DFT results

DFT (r2SCAN) gives cubic aluminum antimonide (in the GaSb lattice) a Poisson's ratio (Hill average) of 0.276, a longitudinal speed of sound in a polycrystal of 4.967 km/s, a transverse speed of sound in a polycrystal of 2.761 km/s and an elastic Debye temperature of 298.5 K. When unstrained AlSb (F-43m) is measured, the Poisson's ratio is 0.268 (isotropic average of measured elastic constants), the longitudinal speed of sound is 4.85 km/s (298 K), the transverse speed of sound is 2.84 km/s and the Debye temperature is 292 K.
DFT-PBEsol predicts that half-Heusler ScNiSb in F-43m has a Poisson's ratio (Hill average) of 0.237, a longitudinal speed of sound in a polycrystal of 5.590 km/s, a transverse speed of sound in a polycrystal of 3.280 km/s and an elastic Debye temperature of 410.9 K.
vdW-DF gives HgTaO3 in Pm-3m a Poisson's ratio (Hill average) of 0.343, a longitudinal speed of sound in a polycrystal of 5.165 km/s, a transverse speed of sound in a polycrystal of 2.527 km/s and an elastic Debye temperature of 355.9 K.
DFT-PBEsol gives willemite-II silicon nitride a Poisson's ratio (Hill average) of 0.264, a Vickers hardness (empirical estimate) of 22.00 GPa, a longitudinal speed of sound in a polycrystal of 11.46 km/s, a transverse speed of sound in a polycrystal of 6.485 km/s and an elastic Debye temperature of 1010 K. In experiments on Si3N4 (amorphous), the transverse speed of sound is 6200 m/s (298 K). In experiments on Si3N4 (phase not stated), the Poisson's ratio is 0.28 (ceramic, hot-pressed), the Vickers hardness is 17 GPa (ceramic, HIPed with MgO additive, 10 kgf load), the longitudinal speed of sound is 10800 m/s (ceramic) and the Debye temperature is 1248 K.
DFT (LDA) predicts that rock-salt ScN in Fm-3m has a Poisson's ratio (Hill average) of 0.192, a longitudinal speed of sound in a polycrystal of 10.16 km/s, a transverse speed of sound in a polycrystal of 6.268 km/s and an elastic Debye temperature of 931.1 K. When it is measured, the Debye temperature is 721 K.
MS2 predicts that zinc-blende GaAs in F-43m has a Poisson's ratio (Hill average) of 0.250, a Vickers hardness (empirical estimate) of 6.731 GPa, a longitudinal speed of sound in a polycrystal of 5.058 km/s, a transverse speed of sound in a polycrystal of 2.921 km/s and an elastic Debye temperature of 339.6 K. In experiments on it, the Poisson's ratio is 0.29 (sphalerite), the Knoop hardness is 750 kgf/mm², or 7.35 GPa (cubic, 298 K), the longitudinal speed of sound is 5.24 km/s, the transverse speed of sound is 3.35 km/s (300 K) and the Debye temperature is 345 K (cubic, 300 K).
DFT-PBE gives Al3GaP4 in P-43m a Poisson's ratio (Hill average) of 0.253, a Vickers hardness (empirical estimate) of 7.253 GPa, a longitudinal speed of sound in a polycrystal of 7.293 km/s, a transverse speed of sound in a polycrystal of 4.194 km/s and an elastic Debye temperature of 503.7 K.
DFT (LDA) predicts that cerium hexaboride (CeB6) in Pm-3m has a Poisson's ratio (Hill average) of 0.222, a longitudinal speed of sound in a polycrystal of 8.393 km/s, a transverse speed of sound in a polycrystal of 5.018 km/s and an elastic Debye temperature of 779.3 K. As measured, it has a Debye temperature of 381 K (298 K, from elastic constants).
DFT (r2SCAN) predicts that NaCu2 in Fd-3m has a Poisson's ratio (Hill average) of 0.277, a longitudinal speed of sound in a polycrystal of 4.657 km/s, a transverse speed of sound in a polycrystal of 2.585 km/s and an elastic Debye temperature of 346.2 K.
DFT-PBEsol predicts that AuCu3-type YIn3 in Pm-3m has a Poisson's ratio (Hill average) of 0.291, a longitudinal speed of sound in a polycrystal of 3.697 km/s, a transverse speed of sound in a polycrystal of 2.007 km/s and an elastic Debye temperature of 231.7 K.
vdW-DF-cx gives GeTiO3 in Pm-3m a Poisson's ratio (Hill average) of 0.300, a longitudinal speed of sound in a polycrystal of 7.981 km/s, a transverse speed of sound in a polycrystal of 4.262 km/s and an elastic Debye temperature of 629.5 K.
DFT-PBEsol predicts that titanium carbide (TiC) in Fm-3m (in the TiN lattice) has a Poisson's ratio (Hill average) of 0.236, a longitudinal speed of sound in a polycrystal of 10.88 km/s, a transverse speed of sound in a polycrystal of 6.398 km/s and an elastic Debye temperature of 1004 K. In experiments on unstrained TiC (Fm-3m), the longitudinal speed of sound is 10.03 km/s (298 K), the transverse speed of sound is 6.1 km/s (ceramic, 96% dense, pulse-echo ultrasonic) and the Debye temperature is 845 K (calorimetric, per gram-atom basis, average or preferred value, low-temperature heat capacity). In experiments on unstrained TiC (face centered cubic, Fm-3m), the Poisson's ratio is 0.19.